With r2SCAN+rVV10, we obtain for LiYMg2Cd4Te8 (space group P-3m1) a computed energy band gap of 1.60 eV.
With hybrid DFT (HSE06), we obtain for LiYAlVN₄ (space group No. 82) a computed energy band gap of 3.45 eV.
With hybrid DFT (HSE06), we obtain for MgMo2S4 (space group P-1) a computed energy band gap of 1.24 eV.
With DD-r2SCANH with spin-orbit coupling, we obtain for Sr3CaO4 (space group Pm-3m) a computed energy band gap of 6.20 eV.
Calculations on AlAs (space group No. 186) with hybrid DFT (HSE06) yield a computed energy band gap of 2.30 eV. When AlAs (F-43m) is measured, the band gap is 2.16 eV (298 K).
Calculations on Ca₂TiO₄ (space group No. 139) with B3LYP yield a computed energy band gap of 3.74 eV.
Calculations on Sb2TeS2 (space group Pnma) with hybrid DFT (HSE06) yield a computed energy band gap of 1.77 eV.
Calculations on orthorhombic SnS (space group No. 62) (NM calculation) with r2SCANh yield a computed energy band gap of 0.90 eV. Experiment gives SnS (orthorhombic, Pnma) a band gap of 1.11 eV (single crystal, 77 K, indirect, optical absorption).
With DFT (r2SCAN), we obtain for Mo₃O₇F₂ (space group No. 5) a computed energy band gap of 0.00 eV.
Calculations on WMoSe2S2 (space group Pm) with hybrid DFT (HSE06) yield a computed energy band gap of 1.40 eV. Experimentally, WMoSe2S2 (alloy, P63/mmc) has an optical gap of 1.74 eV (nanostructure, UV-Vis absorbance).
Calculations on B₄O₃N₂ (space group No. 15) with hybrid DFT (HSE06) yield a computed energy band gap of 6.21 eV.
Calculations on PdO2 (space group Pa-3) with hybrid DFT (HSE06) yield a computed energy band gap of 0.61 eV.
With HSE06 with spin-orbit coupling, we obtain for Cs₄MgBi₂ (space group No. 14) a computed energy band gap of 0.62 eV.
With DFT (r2SCAN), we obtain for SrCu9Al4 (space group I4/mcm) a computed energy band gap of 0.00 eV.
Calculations on MnGa₂Ge (space group No. 136) with DFT (r2SCAN) yield a computed energy band gap of 0.00 eV.
Calculations on La₃Ag₃Bi₄ (space group No. 220) with DFT (r2SCAN) yield a computed energy band gap of 0.66 eV.
With hybrid DFT (HSE06), we obtain for MgHgAs₈ (space group No. 4) a computed energy band gap of 0.71 eV.
Calculations on ZrTiNb2O6N2 (space group P-1) with DD-RSH-CAM with spin-orbit coupling yield a computed energy band gap of 3.93 eV.
Calculations on CuAl₃Sb₂Te₂ (space group No. 115) with hybrid DFT (HSE06) yield a computed energy band gap of 1.62 eV.
Calculations on Hf4Nb2O13 (space group Ima2) with hybrid DFT (HSE06) yield a computed energy band gap of 3.53 eV.
Calculations on PtSnS (space group No. 198) with G0W0 with spin-orbit coupling yield a computed energy band gap of 1.13 eV.
With r2SCANh, we obtain for Mg₂ZnN₂ (space group No. 139) a computed energy band gap of 1.35 eV.
Calculations on magnesiochromite (MgCr₂O₄) with hybrid DFT (HSE06) yield a computed energy band gap of 4.76 eV. Experimentally, MgCr2O4 (Fd-3m) has an optical gap of 1.95 eV (nanostructure, diffuse reflectance).
With vdW-DF-cx, we obtain for Ca₆LaN₂ (space group No. 164) a computed energy band gap of 0.00 eV.
Calculations on Te₂Se (space group No. 160) with HSE06+D3 yield a computed energy band gap of 0.69 eV.
With rev-vdW-DF2, we obtain for SbS (space group No. 164) a computed energy band gap of 0.00 eV.
Calculations on Hg₃SnO₂F₆ (space group No. 166) with B3LYP yield a computed energy band gap of 2.34 eV.
With HSEsol, we obtain for GaS (space group R-3m) a computed energy band gap of 2.63 eV. In the lab, GaS (3-layer polytype, R-3m) shows a band gap of 2.55 eV (film, room-temperature photoluminescence).
With DD-RSH-CAM with spin-orbit coupling, we obtain for NH₄In₄IBr₄ (space group No. 8) a computed energy band gap of 2.26 eV.
Calculations on Sr₂Y₃N₄ (space group No. 166) with DFT-PBEsol yield a computed energy band gap of 0.00 eV.
Calculations on ZnBe₃Se₄ (space group No. 121) with hybrid DFT (HSE06) yield a computed energy band gap of 3.54 eV.
Calculations on α-Zn₃P₂ (start: r²SCAN) with GW (G0W0@r2SCAN) yield a computed energy band gap of 1.21 eV. In experiments on Zn3P2 (P42/nmc), the band gap is 1.5 eV (tetragonal, direct).